Calculated properties

PtIBr in Pc was studied in r2SCAN+D4, where its cell volume per atom equals 29.1 Å3/atom.
BaCd2As2 in I4/mmm (spin polarization neglected) was studied in r2SCAN+rVV10, where its cell volume per atom equals 26.1 Å3/atom.
Within HSE06, Mn2Ge3O8 in R-3m is found to have a cell volume per atom of 10.7 Å3/atom.
Hf3Zr5Si8O32 in C222 was studied in r2SCAN, where its cell volume per atom equals 10.9 Å3/atom.
LaPS in Pnma was studied in r2SCAN+rVV10, where its cell volume per atom equals 23.1 Å3/atom.
Within r2SCAN+rVV10, CsBe2H3Cl2 in P321 is found to have a cell volume per atom of 19.6 Å3/atom.
PdBi in P2_13 was studied in r2SCAN, where its cell volume per atom equals 21.6 Å3/atom. When PdBi (P63/mmc) is measured, the volume is 22.04 Å³/atom (diffraction).
Within r2SCAN, CoReO4Br in R3m is found to have a cell volume per atom of 20.6 Å3/atom.